First-principles data

Mg3Hf4Al6 (space group P6/mmm) by r2SCAN → volume 19.2 Å³ per atom
U₃Cu₄P₄N₂ (space group I4/mmm, no. 139) by r2SCAN → volume 14.9 Å³ per atom
Mn₂CoCuSb₂ (space group P4/nmm, no. 129) by r2SCAN → volume 17.4 Å³ per atom
NaFeAs (space group P-62m, no. 189) by r2SCAN → volume 17.7 Å³ per atom
Fe(OH)₂F (space group C2, no. 5) by r2SCAN → volume 8.7 Å³ per atom
ScVW₂B₆ (space group Amm2, no. 38) by r2SCAN → volume 9.4 Å³ per atom
LiBeH₃ (space group Pnma, no. 62) by PBE → volume 6.2 Å³ per atom [expt.: volume = 6.30 Å³/atom (diffraction)]
Gd6PtAg2 (space group P-62m) by r2SCAN → volume 27.5 Å³ per atom
K₄CrAgP₃ (space group P2₁/m, no. 11) by r²SCAN+rVV10 → volume 27.0 Å³ per atom
EuNbO₂N (space group Pmc2₁, no. 26) by r2SCAN → volume 13.1 Å³ per atom
SnS (space group I4₁md, no. 109) by PBE → volume 25.7 Å³ per atom [expt.: SnS (Pnma): volume = 24.54 Å³/atom (diffraction)]
LuGaBr (space group P-3m1, no. 164) by r²SCAN+rVV10 → volume 24.4 Å³ per atom
BaV(BO₃)₂ (space group R-3, no. 148) by r2SCAN → volume 11.8 Å³ per atom
Ni5ZnGaGe (space group Pmm2) by r2SCAN → volume 11.4 Å³ per atom
Gd₃Ni (space group Pnma, no. 62) by PBE → volume 26.9 Å³ per atom [expt.: volume = 26.74 Å³/atom (diffraction)]
NH₄PBr₄ (space group C2/m, no. 12) by r²SCAN+D4 → volume 22.9 Å³ per atom